Calculated properties

At the r2SCAN level, Al3N2As (I-4m2) (-1.5% biaxial strain in the (001) plane) shows a lattice constant a of 3.382 Å, a lattice constant c of 14.24 Å, a density of 3.751 g/cm³, a mean distance to the nearest neighbour of 2.014 Å, a shortest distance from As to its first shell of neighbours of 2.334 Å and a longest distance from As to its first shell of neighbours of 2.334 Å.
According to HSE06+D3, HfSn2SSe5 (P3m1) (-1.5% uniaxial strain along [1-100]) has a lattice constant a of 3.727 Å, a lattice constant c of 19.01 Å, a density of 6.064 g/cm³, a mean distance to the nearest neighbour of 2.639 Å, a shortest distance from Se to its first shell of neighbours of 2.663 Å and a longest distance from Se to its first shell of neighbours of 2.687 Å.
At the r2SCAN level, W₇Co₆ (R3̄m, rhombohedral) (under biaxial strain of +1.2% in the (101̄0) plane) shows a lattice constant a of 4.745 Å, a lattice constant c of 26.05 Å, a density of 15.91 g/cm³, a mean distance to the nearest neighbour of 2.478 Å, a shortest distance from Co to its first shell of neighbours of 2.328 Å and a longest distance from Co to its first shell of neighbours of 2.949 Å.
At the PBEsol level, Gd2MoO6 (I-42m) (at 16 GPa) shows a lattice constant a of 3.930 Å, a lattice constant c of 15.28 Å, a density of 7.128 g/cm³, a mean distance to the nearest neighbour of 1.957 Å, a shortest distance from Mo to its first shell of neighbours of 1.748 Å and a longest distance from Mo to its first shell of neighbours of 1.748 Å.
At the r2SCAN level, Ti₄Mn₂Rh₄Au₂Al₃Ga (Fmm2, orthorhombic) (+3% axial strain in the [010] direction) shows a lattice constant a of 8.475 Å, a lattice constant b of 8.748 Å, a lattice constant c of 12.36 Å, a density of 9.113 g/cm³, a mean distance to the nearest neighbour of 2.587 Å and a shortest distance from Al to its first shell of neighbours of 2.581 Å.
According to PBEsol, Ag2ClI (P3m1) (+0.5% uniaxial strain along [11-20]) has a lattice constant a of 4.384 Å, a lattice constant c of 7.049 Å, a density of 5.331 g/cm³, a mean distance to the nearest neighbour of 2.617 Å, a shortest distance from Ag to its first shell of neighbours of 2.550 Å and a longest distance from Ag to its first shell of neighbours of 2.779 Å.
According to r2SCAN, TiAg₆Al₅ (Cmmm, orthorhombic) (under biaxial strain of +0.5% in the (001) plane) has a lattice constant a of 4.083 Å, a lattice constant b of 12.32 Å, a lattice constant c of 7.868 Å, a density of 6.965 g/cm³, a mean distance to the nearest neighbour of 2.786 Å and a shortest distance from Al to its first shell of neighbours of 2.738 Å.
At the r2SCAN level, Bi₂RuAlO₆ (R3̄, rhombohedral) (under biaxial strain of +1.5% in the (0001) plane) shows a lattice constant a of 5.696 Å, a lattice constant c of 12.72 Å, a density of 8.949 g/cm³, a mean distance to the nearest neighbour of 2.034 Å, a shortest distance from Bi to its first shell of neighbours of 2.380 Å and a longest distance from Bi to its first shell of neighbours of 2.430 Å.
At the r2SCAN level, Ba2RhPdSn4 (Amm2) (+3% biaxial strain in the (100) plane) shows a lattice constant a of 7.522 Å, a lattice constant b of 4.542 Å, a lattice constant c of 13.16 Å, a density of 7.085 g/cm³, a mean distance to the nearest neighbour of 2.946 Å and a shortest distance from Pd to its first shell of neighbours of 2.774 Å.
At the r2SCAN level, Pt₅NiGe₃ (Amm2, orthorhombic) (pressure: 6 GPa) shows a lattice constant a of 3.531 Å, a lattice constant b of 11.41 Å, a lattice constant c of 6.479 Å, a density of 15.92 g/cm³, a mean distance to the nearest neighbour of 2.437 Å and a shortest distance from Ge to its first shell of neighbours of 2.363 Å.
According to r2SCAN, ScTi₂VO₆ (R3, rhombohedral) (R3 ordering, 25% unlike pairs) has a lattice constant a of 5.150 Å, a lattice constant c of 14.12 Å, a density of 4.419 g/cm³ and a mean distance to the nearest neighbour of 1.982 Å.
According to r2SCAN, HfZrPt₂Pd₄ (P4/mmm, tetragonal) (under biaxial strain of +0.8% in the (110) plane) has a lattice constant a of 5.625 Å, a lattice constant c of 4.070 Å, a density of 14.00 g/cm³, a mean distance to the nearest neighbour of 2.807 Å, a shortest distance from Pt to its first shell of neighbours of 2.813 Å and a longest distance from Pt to its first shell of neighbours of 2.857 Å.
According to r2SCAN, kyanite (Al₂SiO₅) (P1̄, triclinic) (-0.8% axial strain in the [100] direction) has a lattice constant a of 5.524 Å, a lattice constant b of 7.126 Å, a lattice constant c of 7.867 Å, a density of 3.690 g/cm³, a mean distance to the nearest neighbour of 1.717 Å and a shortest distance from O to its first shell of neighbours of 1.621 Å. Experimentally, Al2SiO5 (P-1) has a = 7.12, b = 7.848, c = 5.574 Å (single crystal, single-crystal X-ray diffraction, on the paper's own axes). Experimentally, unstrained Al2SiO5 (kyanite, P-1) has a density of 3.6 g/cm³.
At the PBEsol level, TiCo₅ (Cm, monoclinic) shows a lattice constant a of 9.115 Å, a lattice constant b of 2.540 Å, a lattice constant c of 5.870 Å, a density of 8.673 g/cm³, a mean distance to the nearest neighbour of 2.415 Å and a β of the conventional cell of 105.2 °.
According to r2SCAN, ZnSbAs (P3m1, trigonal) has a lattice constant a of 3.876 Å, a lattice constant c of 4.977 Å, a density of 6.720 g/cm³, a mean distance to the nearest neighbour of 2.707 Å, a shortest distance from Sb to its first shell of neighbours of 2.840 Å and a longest distance from Sb to its first shell of neighbours of 2.888 Å.
According to PBEsol, CmS2 (P21/m) (-1.6% uniaxial strain along [001]) has a lattice constant a of 3.880 Å, a lattice constant b of 3.855 Å, a lattice constant c of 7.779 Å, a density of 8.883 g/cm³, a mean distance to the nearest neighbour of 2.785 Å and a shortest distance from Cm to its first shell of neighbours of 2.811 Å.